{"formula": "orthorhombic C2TaV", "sg": "No. 59", "xc": "DFT-PBEsol", "remark": "without LO-TO splitting", "highest optical phonon frequency at Γ [1/cm]": 691}
{"formula": "monoclinic GePbS6Se2Zr2", "sg": "No. 8", "case": "at 1.5 gigapascals", "xc": "PET-OMat-S+D3(BJ) (machine-learned potential)", "remark": "without LO-TO splitting", "highest optical phonon frequency at Γ [1/cm]": 508}
{"formula": "tetragonal Ag2CuPbTe4", "sg": "No. 121", "xc": "DFT-PBEsol", "remark": "without LO-TO splitting", "highest optical phonon frequency at Γ [1/cm]": 189}
{"formula": "tetragonal Mo2Si", "sg": "No. 140", "xc": "HSE03", "remark": "without LO-TO splitting", "highest optical phonon frequency at Γ [1/cm]": 474}
{"formula": "tetragonal CuMgY2", "sg": "No. 123", "xc": "DFT-PBEsol", "remark": "without LO-TO splitting", "highest optical phonon frequency at Γ [1/cm]": 223}
{"formula": "delafossite CuInO2", "case": "+2.4% [11-20]/[1-100] shear strain", "xc": "PET-MAD-S 1.6 (machine-learned potential)", "remark": "without LO-TO splitting", "highest optical phonon frequency at Γ [1/cm]": 660, "observed": "unstrained CuInO2 (3-layer polytype, R-3m): highest zone-centre phonon 678 cm⁻¹ (powder, Raman)"}
{"formula": "chalcopyrite CuInS2", "sg": "No. 122", "xc": "PET-MAD-S 1.6 (machine-learned potential)", "remark": "without LO-TO splitting", "highest optical phonon frequency at Γ [1/cm]": 316, "observed": "highest zone-centre phonon 328 cm⁻¹ (infrared spectroscopy)"}
{"formula": "triclinic BrClN", "sg": "No. 2", "case": "(100) biaxial strain, ε = +2.4%", "xc": "r2SCAN+D3(BJ)", "remark": "without LO-TO splitting", "highest optical phonon frequency at Γ [1/cm]": 2407}
{"formula": "orthorhombic ordered W0.25Mo0.75", "sg": "No. 71", "xc": "PET-MAD-S 1.6 (machine-learned potential)", "remark": "without LO-TO splitting", "highest optical phonon frequency at Γ [1/cm]": 225}
{"formula": "tetragonal Mo3Ti", "sg": "No. 123", "xc": "DFT-PBEsol", "remark": "without LO-TO splitting", "highest optical phonon frequency at Γ [1/cm]": 310}
{"formula": "otavite (CCdO3)", "sg": "No. 167", "case": "at 4.5 gigapascals", "xc": "PET-OMAD-S (machine-learned potential)", "remark": "without LO-TO splitting", "highest optical phonon frequency at Γ [1/cm]": 1404, "observed": "CCdO3 (R-3c) at ambient pressure: highest zone-centre phonon 1393 cm⁻¹ (powder, Raman at ambient conditions)"}
{"formula": "tetragonal AsTaY", "sg": "No. 139", "case": "(001) biaxial strain, ε = +0.75%", "xc": "PET-OMAD-S (machine-learned potential)", "remark": "without LO-TO splitting", "highest optical phonon frequency at Γ [1/cm]": 210}
{"formula": "PtCu3", "sg": "C2/m", "xc": "MACE-MPA-0 (machine-learned potential)", "remark": "without LO-TO splitting", "highest optical phonon frequency at Γ [1/cm]": 226}
{"formula": "rhombohedral ordered In0.8Ga0.2As0.2Sb0.8", "sg": "No. 160", "case": "at 4.5 gigapascals", "xc": "DFT-PBEsol", "remark": "without LO-TO splitting", "highest optical phonon frequency at Γ [1/cm]": 228}
{"formula": "Ba3Sc4O9", "sg": "R-3m", "xc": "DFT-r2SCAN", "remark": "without LO-TO splitting", "highest optical phonon frequency at Γ [1/cm]": 728}
{"formula": "NaNbO3", "sg": "P4mm", "xc": "DFT-PBEsol", "remark": "without LO-TO splitting", "highest optical phonon frequency at Γ [1/cm]": 646}